Calculated properties

Calculations on rhombohedral Ag6P2O6SeS (R3) with r2SCAN yield a lowest zone-centre optic mode frequency (negative when imaginary) of 38.40 1/cm, an average ε∞ of 5.897 and a long-wavelength index of refraction (isotropic average) of 2.428.
With PBEsol, we obtain for Sr4ZrPb3O12 (P-1) (+0.8% biaxial strain in the (010) plane) a lowest zone-centre optic mode frequency (negative when imaginary) of 65.91 1/cm, an average ε∞ of 5.764 and a long-wavelength index of refraction (isotropic average) of 2.401.
Calculations on tetragonal Cr2Tl (I4/mmm) with PBEsol yield an enthalpy of formation of 0.56 eV atom⁻¹.
With PET-OMat-S+D3(BJ) (machine-learned potential), we obtain for tetragonal MnZn3Te4 (P-42m) (-0.8% biaxial strain in the (110) plane) an atomic volume of 28.4 Å³/atom.
With M11-L, we obtain for tetragonal Sr3Sc2O5Te (P4/mmm) a lowest photon energy hν with α ≥ 10 μm⁻¹ of 4.130 eV, a reflectance at 589 nm of 14.42 %, a refractive index at 589 nm of 2.224, a 589 nm extinction coefficient of 0.000, a refractive index at 193 nm of 2.428 and a 193 nm extinction coefficient of 1.686.
Calculations on tetragonal Mg2GeSiN4 (I-4) with r²SCAN+D3(BJ)-ATM yield an atomic volume of 11.0 Å³/atom.
With PET-OMAD-S (machine-learned potential), we obtain for NbRh5 (Cmmm) (-1.2% biaxial strain in the (001) plane) a lowest zone-centre optic mode frequency (negative when imaginary) of 144.8 1/cm.
With evGW@r²SCAN, we obtain for tetragonal GaAl2Sb3 (I-4m2) (at 0.5 GPa) (remark: doubtful: the pseudopotential, basis or grid may have caused an error) a calculated lowest direct bandgap of 1.557 eV.
Calculations on rhombohedral Li4NCl (R-3m) (+0.5% biaxial strain in the (0001) plane) with PBEsol yield a calculated lowest direct bandgap of 1.915 eV.
With PBEsol, we obtain for YNbO4 (I41/amd) a static dielectric constant of 13.1.
With r2SCAN, we obtain for tetragonal ScGa5N6 (P-4m2) an atomic volume of 11.9 Å³/atom.
Calculations on tetragonal LaTaPO (P4/nmm) with PBEsol yield an enthalpy of formation of -1.99 eV atom⁻¹.
Calculations on tetragonal ZrGeO4 (zirconium germanate) (I4_1/a) with r2SCAN yield an average ε∞ of 4.529, a long-wavelength index of refraction (isotropic average) of 2.128 and a refractive index difference ne − no of -0.058.
Calculations on cubic FeRhCoSi (F-43m) with MACE-MPA-0 (machine-learned potential) (remark: without LO-TO splitting) yield a maximum zone-center phonon frequency (no LO-TO splitting) of 276 1/cm.
With r²SCAN+D3(BJ), we obtain for laitakarite (Bi4Se2S) (at 4.5 GPa) (remark: without LO-TO splitting) a maximum zone-center phonon frequency (no LO-TO splitting) of 230 1/cm.
Calculations on MgTa2O6 (P42/mnm) (+3% biaxial strain in the (001) plane, other dimensions held) with LDA yield a calculated lowest direct bandgap of 2.659 eV. Experiment gives MgTa2O6 (P42/mnm) an optical gap of 4.28 eV (at an unstated temperature, from the absorption edge in transmission, on a single crystal).